Simulation summary

| Compound | Symmetry | Case | lab value | Theory | Remark | Result |
|---|---|---|---|---|---|---|
| MoAsTe | R3̄m, #166 | no spin | - | r2SCAN+D4 | - | theoretical minimum vertical gap between the valence and conduction bands 0.90 eV |
| ZrBa₂S₄ | I4/mmm, #139 | - | - | DFT-r2SCAN | - | high-frequency relative permittivity 6.43 |
| IrZrAs | Pnma, #62 | - | - | r2SCAN+rVV10 | - | average volume per atom 16 A^3/atom |
| OsSc₂ | I4/mmm, #139 | - | - | phonons alone in PBEsol, at 300 K | - | 300 K mean free path of conduction electrons 18.2 nm |
| WNb₂HTe₆ | Cm, #8 | - | - | r2SCAN with spin-orbit coupling | - | Fermi-surface-averaged spin splitting in r²SCAN 41 meV |
| AuCdPb₂O₆ | Cmmm, #65 | wavelength: 633, thickness: 200 | - | DFT-PBEsol | - | plasma energy (minimum over polarisation directions) 1.45 eV; intermediate-to-maximum principal plasma frequency ratio 0.68; spectral width of the transparent region above the lowest plasmon frequency 0.80 eV; spectral reflectance at 633 nm 24 %; localized surface plasmon resonance quality factor −ε1/ε2 at 633 nm 0.00; L* value 56 |
| LiSbP₂Se₆ | P2₁, #4 | - | - | r2SCAN+rVV10 | - | crystallographic density Dx 4.52 g/cm³; ΔE vs. competing phases 17 meV atom⁻¹; cohesive energy 3.14 eV atom⁻¹ |
| ordered In₀.₅Ga₀.₂₅Al₀.₂₅P | Pc, #7 | - | - | DFT-r2SCAN | - | high-frequency relative permittivity 8.83; lowest optical phonon frequency at Γ 65 cm⁻¹; frequency of the highest optical mode at the Γ point (LO–TO splitting included) 447 cm⁻¹ |
| LuNaKF₅ | C222₁, #20 | - | - | r2SCAN+rVV10 | - | ΔE vs. competing phases 29 meV atom⁻¹ |
| AlNaS₂ | I4/mcm, #140 | - | - | DFT-r2SCAN | - | average volume per atom 20 A^3/atom |
| TiPd3 | I4/mmm | - | TiPd3 (P63/mmc): formation enthalpy = -260 kJ/mol, or -0.674 eV per atom | DFT-r2SCAN | - | ΔHf -0.6 eV atom⁻¹ |
| Ba₄Ge | Pm3̄m, #221 | - | - | r2SCAN, for the best-conducting or the mean polarisation | above a zero of ε1 at 0.19 eV that is too damped to count | lowest plasmon energy ħω_p (highest-conductivity or averaged polarization) 3.66 eV |
| Li2GeS3 | Cmc21 | - | - | DFT-r2SCAN | - | ΔHf -1.0 eV atom⁻¹ |
| YCCl | C2/m | - | - | r2SCAN+rVV10 | - | net magnetic moment μ 0.0 μB per atom |
| TlIrLi₂ | F4̄3m, #216 | - | - | DFT-r2SCAN | - | crystallographic density Dx 10.69 g/cm³; ΔE vs. competing phases 151 meV atom⁻¹; cohesive energy 3.21 eV atom⁻¹; D(EF) 0.31 per eV per atom |
| LaCaNaTe₃ | Imm2, #44 | - | - | DFT-r2SCAN | - | crystallographic density Dx 4.77 g/cm³; ΔE vs. competing phases 8 meV atom⁻¹; cohesive energy 4.06 eV atom⁻¹ |
| KHf₂As₃O₁₂ | R3̄c, #167 | - | - | DFT-HSE06 | - | theoretical minimum vertical gap between the valence and conduction bands 6.31 eV |
| BiLiO₂ | Ibam, #72 | - | - | DFT-r2SCAN | - | ε∞ (r2SCAN) 4.88 |
| TaNS | Pmmn, #59 | - | - | DFT-r2SCAN | - | average volume per atom 18 A^3/atom |
| BaPbB₂O₆ | R3̄, #148 | - | - | DFT-r2SCAN | - | average volume per atom 14 A^3/atom |
| TiSrN₂ | P4/nmm, #129 | - | - | PET-OMAD, Reuss's bound at 300 K (on a structure that the potential relaxed and DFT didn't) | - | MLIP-predicted bulk modulus (Reuss average) at room temperature 122 GPa |
| Nb₂PN | P6̄m2, #187 | - | - | r2SCAN+rVV10 | - | average volume per atom 13 A^3/atom |
| ordered Na₀.₅Li₀.₅SiC₂ | P3m1, #156 | - | - | G0W0@r2SCAN, before the exciton | - | theoretical fundamental gap from G0W0 without electron–hole interaction 2.77 eV |
| K3NbS4 | I-43m | - | - | an independent-particle absorption spectrum (r2SCAN+D3, shifted to HSE06's gap) | on HSE06's gap | Abbe value 9.8 |
| NaCl-type CdTe | - | - | CdTe (zincblende, F-43m): formation enthalpy = -22.1 kcal/mol | rev-vdW-DF2 | - | ΔHf -0.3 eV atom⁻¹ |
| rock-salt LaS | - | - | linear thermal expansion coefficient = 11.6 10⁻⁶/K (300 K) | r2SCAN, quasi-harmonic to first order | - | r²SCAN orientation-averaged coefficient of linear thermal expansion at room temperature 9.9 ppm/K; linear thermal expansivity α averaged from 300 K to 1000 K using the r2SCAN meta-GGA 10.6 ppm/K; average Grüneisen parameter at room temperature (r2SCAN) 1.59; r2SCAN thermal pressure coefficient at room temperature 2.45 MPa/K |
| CsH₂AsO₄ | Fdd2, #43 | - | - | DFT-HSE06 | - | theoretical Eg 6.1 eV |
| LiGe₂N₃ | Cmc2₁, #36 | - | - | DFT-r2SCAN | - | crystallographic density Dx 4.86 g/cm³; cohesive energy 4.40 eV atom⁻¹ |
| MgLa₅ | Cmmm, #65 | - | - | PBEsol with the coupling to phonons | - | electronic specific heat coefficient γ 45.60 mJ/(mol K²) |
| TiO(SeO3) | P21/c | - | - | DFT-HSE06 | - | theoretical minimum vertical gap between the valence and conduction bands 4.25 eV; crystallographic density Dx 4.03 g/cm³; ΔE vs. competing phases 81 meV atom⁻¹ |
| SmTlSe₂ | R3̄m, #166 | temperature: 300, carriers: holes, doping: 19 | - | phonons at Γ and the response to a field (PBEsol) | - | relative permittivity εr (static, AMSET input) 23.1; effective polar optical phonon energy ħω_po 19 meV |
| Lu₂CBr₂ | P3̄m1, #164 | - | - | HSE06+D3 | - | theoretical Eg 1.5 eV |